When NaO [Cmce] is calculated with PBEsol, the average volume per atom is 12.9 Å³ per atom. As measured, NaO (P-62m) has a volume of 12.48 Å³/atom (diffraction). We ran r2SCAN on BaCa₃S₄ [Cmmm, #65] and found that its calculated lowest direct bandgap is 2.632 eV. When C₇H₈S [P2₁, #4] (+3.6% biaxial strain in the (010) plane, other dimensions held) is calculated with r2SCAN+D4, the electron effective mass is 1.50 m0. When HfTa₂Fe₃ [P4/mmm, #123] is calculated with mBEEF, the formation energy per atom is -0.22 eV per atom. When BaIn6Pb2 [P4/mmm] is calculated with PET-OMAD-S (machine-learned potential) (remark: doubtful: it relaxed to a cell whose proportions differ from the given one's by over 8%), the C44 is 4.21 GPa, the isotropic Poisson ratio (VRH) is 0.428, the longitudinal wave speed cL in a polycrystal is 2.298 km s⁻¹, the transverse sound velocity vt of the polycrystalline aggregate is 0.814 km s⁻¹ and the elastic Debye temperature θD is 88.86 K. When Hg₃STe₂ [Imm2, #44] is calculated with PBEsol, the average volume per atom is 31.3 Å³ per atom. When Pd₆NiBi [P4/mmm, #123] (+2% uniaxial strain along [001]) is calculated with LDA, the elastic strain energy is 1.129 meV atom⁻¹ and the axial stress under uniaxial loading (tensile positive) is 1.184 GPa. When C8H6N2O2Te4 [P-1] (-1.5% biaxial strain in the (010) plane) is calculated with r2SCAN-L, the D(E) averaged from about 0.4 eV below to about 0.4 eV above EF is 0.094 states/eV per atom. We ran PET-OMat-S (machine-learned potential) on In₅SbAs₄ [I4/mmm, #139] (remark: without LO-TO splitting) and found that its maximum zone-center phonon frequency (no LO-TO splitting) is 153 cm^-1. When MgPt₄Zn₃ [I4/mmm, #139] is calculated with PBEsol, the C33 is 224.3 GPa, the C44 is 92.07 GPa, the isotropic Poisson ratio (VRH) is 0.325, the longitudinal wave speed cL in a polycrystal is 4.407 km s⁻¹, the transverse sound velocity vt of the polycrystalline aggregate is 2.246 km s⁻¹ and the elastic Debye temperature θD is 308.9 K. We ran PBEsol on CrNbCN [C2/m] and found that its average volume per atom is 9.7 Å³ per atom. When Pb₂TiO₄ [I4/mmm, #139] (at 3 GPa) is calculated with LDA, the calculated band gap is 1.26 eV. When C₁₀H₁₂N₂O₈S₂ [P1̄, #2] (at 1 GPa) is calculated with HSE06+D3(BJ), the calculated band gap is 5.09 eV. When C2N2O6S2 [C2/c] (at 4.5 GPa) is calculated with r2SCAN+D3(BJ) (remark: doubtful), the harmonic mean of the directional hole effective masses is 5.197 m0. When germane (GeH₄) [C2/c, #15] is calculated with mTASK, the 50th-percentile optical transition energy is 7.624 eV. When Ba₄Ni [Fdd2, #43] (-1% biaxial strain in the (001) plane) is calculated with r2SCAN, the average volume per atom is 51.3 Å³ per atom.